## RhTi (space group P4/mmm, #123)
OFR2 results
energy of formation: -0.8 eV per atom
observed: RhTi (phase not stated): formation enthalpy = -143 kJ/mol, or -0.741 eV/atom (calorimetry at 1400 K, high-temperature mixing calorimetry)

## α-quartz GeO2 (space group P3121)
r2SCANh results
energy of formation: -1.8 eV per atom
observed: formation enthalpy = -132.6 kcal/mol (hexagonal)

## tetragonal spinel lithium zinc niobate (space group P4322, #95)
LDA results
energy of formation: -2.5 eV per atom

## WCeO4Cl (space group Pc, #7)
PBE results
energy of formation: -2.6 eV per atom

## MoPt2-type Pt2V (space group Immm, #71)
PBE results
energy of formation: -0.6 eV per atom
observed: formation enthalpy = -111.6 kJ/mol (direct synthesis calorimetry at 1473 K)

## zircon-type terbium orthovanadate
rVV10 results
energy of formation: -3.2 eV per atom

## beta-germanium disulphide (space group P21/c, #14)
r2SCANh results
energy of formation: -0.4 eV per atom
observed: formation enthalpy = -125 kJ/mol (at 298 K, by fluorine bomb calorimetry)

## CoGa2O4 (space group Imma)
PBE+D3 results
remark: D3 may have made this false
energy of formation: -1.5 eV per atom

## NiDySb (space group F-43m, #216)
optB88-vdW results
energy of formation: -0.9 eV per atom

## m-zirconium(IV) oxide
r2SCANh results
energy of formation: -3.8 eV per atom
observed: formation enthalpy = -263.04 kcal/mol, or -3.8022 eV/atom (α, monoclinic, single crystal, 298.15 K)

## manganese germanium phosphide (space group I-42d, #122)
BLYP results
energy of formation: -0.1 eV per atom

## sulvanite copper niobium sulfide (space group P-43m, #215)
LDA results
energy of formation: -0.6 eV per atom

## luberoite (Pt5Se4)
vdW-DF2 results
energy of formation: -0.3 eV per atom
observed: formation enthalpy = -241.67 kJ/mol, or -0.27831 eV/atom

## niningerite (magnesium monosulfide)
PBEsol results
energy of formation: -1.5 eV per atom
observed: formation enthalpy = -348 kJ/mol (niningerite, 298.15 K)

## half-Heusler titanium cobalt antimonide
r2SCAN+rVV10 results
energy of formation: -0.7 eV per atom

## cubic barium zirconium oxide
HSE06 results
energy of formation: -3.4 eV per atom
observed: formation enthalpy = -423.2 kcal/mol, or -3.67 eV/atom (298 K)

## trirhenium nonachloride (space group R-3m, #166)
PBE+D3 results
energy of formation: -0.8 eV per atom
observed: formation enthalpy = -263.6 kJ/mol, or -0.683 eV/atom (hexagonal, 298 K)

## wurtzite-derived zinc silicon nitride
vdW-DF3-opt2 results
energy of formation: -0.9 eV per atom

## EuKSiS4 (space group P21, #4)
r2SCAN0 results
energy of formation: -1.5 eV per atom

## elpasolite caesium silver bismuth bromide
PBE results
energy of formation: -1.1 eV per atom

## B2 CdTm
PBEsol results
energy of formation: -0.3 eV per atom

## C14 Os2La
vdW-DF-cx results
energy of formation: -0.1 eV per atom

## Ti3Nd2BaO10 (space group P21/m, #11)
BLYP results
energy of formation: -3.4 eV per atom

## Sn5Cu6 (space group C2/c, #15)
revPBE+D3 results
energy of formation: 0.0 eV per atom
observed: formation enthalpy = -77.4 kJ/mol (η', 298 K)